With r²SCAN, we obtain for hcp Zn (pressurized to 15 GPa) a volumetric strain of -14.48 %.

Calculations on trigonal PbSiGe₂ (space group P3m1) (+0.75% isotropic strain within the (0001) plane) with PET-MAD-S 1.6 (machine-learned potential) yield a V/N of 27 Å3/atom.

Calculations on Li3CrP2O8 (space group C2/m) with PBE+U yield an a-axis length of 8.207 Å, a lattice constant b of 5.410 Å, a c-axis lattice parameter of 6.218 Å and a ∠(a, c) of the conventional cell of 90.50 °.

Calculations on monoclinic W₂SSe₃ (space group C2/m) (+2% isotropic strain within the (100) plane) with r2SCAN+D3(BJ) yield a V/N of 21 Å3/atom.

With GGA-PBEsol, we obtain for In5AlN6 (space group P-4m2) (+0.75% biaxial strain in the (001) plane) a calculated band gap E_g of 0.0 eV.

Calculations on tetragonal NaBa₂LaTi₄O₁₂ (space group P4̄2m) (lattice fixed to that of NaPb₂LaTi₄O₁₂) with PBE0 yield a calculated band gap E_g of 4.0 eV.

Calculations on CSi5 (space group P3m1) with PET-OMat-S (machine-learned potential) yield a C44 of 58.62 GPa, a Poisson's ratio (Hill) of 0.244, an empirical-model Hv of 9.218 GPa, a polycrystalline longitudinal sound velocity of 8.486 km/s, a transverse wave speed c_T in a polycrystalline solid of 4.939 km/s and a Debye temperature from elastic constants of 636.2 K.

With GGA-PBEsol, we obtain for moissanite-6H (SiC) (+2.4% isotropic strain within the (112̄0) plane) an a-axis length of 3.129 Å, a c-axis lattice parameter of 15.47 Å, a calculated density of 3.094 g/cm³, a mean nearest-neighbour distance of 1.900 Å, a minimum distance from Si to its nearest neighbors of 1.899 Å and a maximum first-shell bond length around silicon of 1.933 Å. Measurements on unstrained SiC (6H, P63mc) find a density of 3.211 g/cm³ (300 K). Measurements on unstrained SiC (α, hexagonal, P63mc) find a = 3.073, c = 15.08 Å.

Calculations on cubic intermetallic Ni₂ZnCu (space group Fm3̄m) with PET-OMat-S (machine-learned potential) yield a V/N of 12 Å3/atom.

Calculations on WTi3O8 (space group Cmmm) with r²SCAN (remark: doubtful) yield a density of states within about 0.4 eV of the Fermi energy of 0.381 states/eV per atom and a spin polarization around the Fermi energy of 63.48 %.

With HSE06@PBE, we obtain for tetragonal hafnium zirconium oxide (HfZrO₄) (space group P4̄m2) (+0.75% isotropic strain within the (001) plane) a calculated band gap E_g of 6.2 eV.

Calculations on A15 V3Si (space group Pm-3n) (+0.5% biaxial strain in the (111) plane) with r²SCAN yield an a-axis length of 4.684 Å, a calculated density of 5.845 g/cm³, a mean nearest-neighbour distance of 2.411 Å, a minimum distance from Si to its nearest neighbors of 2.618 Å, a maximum first-shell bond length around silicon of 2.619 Å and a lattice strain perpendicular to the (111) planes of -0.562 %. As measured, unstrained V3Si (Pm-3n) has a = 4.71 Å and a density of 5.67 g/cm³ (X-ray).

Calculations on tetragonal cadmium tin oxide (CdSn₃O₄) (space group P4mm) with PBE+D3(BJ) yield a reciprocal of the direction-averaged inverse hole effective mass of 0.951 mₑ.

Calculations on hexagonal SiSn (space group P6₃mc) with optB88-vdW (remark: doubtful: it includes the strain energy of another functional's geometry) yield an E_form of 0.2 eV atom⁻¹.

Calculations on La2ReO5 (space group P4/n) with HSE yield a calculated band gap E_g of 2.0 eV.

Calculations on cubic Al₃BN₄ (space group P4̄3m) with GGA-PBE yield a reciprocal of the direction-averaged inverse hole effective mass of 0.770 mₑ.

With Stillinger-Weber (force field), we obtain for a freestanding sheet of MoSSe (uniaxial strain ε_xx = +1.2%, x ∥ shortest lattice vector) an energy relative to the unstrained structure of 1.274 meV atom⁻¹ and a uniaxial membrane stress (negative in compression) of 1.131 N/m.

With PBE+D4, we obtain for a sheet of In2SeS (remark: doubtful) a VBM depth below vacuum of 6.3 eV.

With GGA-PBEsol, we obtain for trigonal cesium gold sulfide (Cs₄Au₆S₅) (space group P31m) an a-axis length of 10.26 Å, a c-axis lattice parameter of 5.334 Å, a calculated density of 6.402 g/cm³ and a mean nearest-neighbour distance of 2.633 Å. In the lab, Cs4Au6S5 (P31m) shows a = 10.243 Å (single crystal, single-crystal X-ray diffraction).

With GGA-PBE, we obtain for rhombohedral indium gallium aluminum oxide (InGaAl₂O₆) (space group R3) (-1.2% isotropic strain within the (0001) plane) an energy relative to the unstrained structure of 4.437 meV atom⁻¹ and a mean in-plane normal stress in the tension-positive convention of -5.478 GPa.

Calculations on cubic barium zirconium titanium oxide (Ba₂ZrTiO₆) (space group Fm3̄m) (ε = +1.5% along [110], all other strain components zero) with GGA-PBEsol yield an energy relative to the unstrained structure of 2.838 meV atom⁻¹ and a stress along the uniaxial loading direction (positive for tension) of 4.442 GPa.

Calculations on cubic intermetallic EuZn₃ (space group Fm3̄m) with PET-OMat-S (machine-learned potential) yield an E_form of -0.2 eV atom⁻¹.

With PBEsol+U, we obtain for CuAlO2 (space group P4mm) (remark: doubtful) a V/N of 10 Å3/atom. Measurements on CuAlO2 (R-3m) find a volume of 10.04 Å³/atom (diffraction).

Calculations on hexagonal lithium barium arsenide (LiBaAs) (space group P6̄m2) with GGA-PBEsol yield a calculated band gap E_g of 0.5 eV.

With r²SCAN, we obtain for tetragonal lead iron tantalum oxide (Pb₂FeTaO₆) (space group P4/mmm) (+2.4% isotropic strain within the (001) plane) (remark: not the ground state) a magnetic moment of 0.5 μB/atom.

Calculations on monoclinic W₂GeSi₃ (space group Pm) ([001] axis strained uniaxially by +1.5%) with SevenNet-l3i5 (machine-learned potential) yield an energy relative to the unstrained structure of 2.609 meV atom⁻¹ and a stress along the uniaxial loading direction (positive for tension) of 3.826 GPa.

With GGA-PBE, we obtain for tetragonal zircon BiVO₄ a V/N of 15 Å3/atom. As measured, it has a volume of 14.63 Å³/atom (diffraction).

With PET-MAD-S 1.6 (machine-learned potential), we obtain for hexagonal MoSiC₂ (space group P6₃mc) (P3m1 atomic arrangement with 50% mixed pairs) a V/N of 12 Å3/atom.

With GW (G0W0 from LDA), we obtain for trigonal tin platinum sulfide (SnPtS₄) (space group P3m1) (-0.8% isotropic strain within the (0001) plane) a calculated E_g^dir of 2.134 eV.

Calculations on Sc4YN5 (space group R-3m) with r²SCAN yield an E_form of -2.1 eV atom⁻¹.

Calculations on hexagonal zirconium sulfide (ZrS) (space group P6₃/mmc) with revPBE yield a V/N of 18 Å3/atom. In experiments on ZrS (P4/nmm), the volume is 19.88 Å³/atom (diffraction).

With r²SCAN, we obtain for tetrataenite (FeNi) (biaxially strained by +2% in the (001) plane, cell otherwise fixed) a magnetic moment of 1.8 μB/atom. As measured, unstrained Fe0.5Ni0.5 (alloy, Fm-3m) has a saturation moment per atom of 1.65 μB (magnetisation).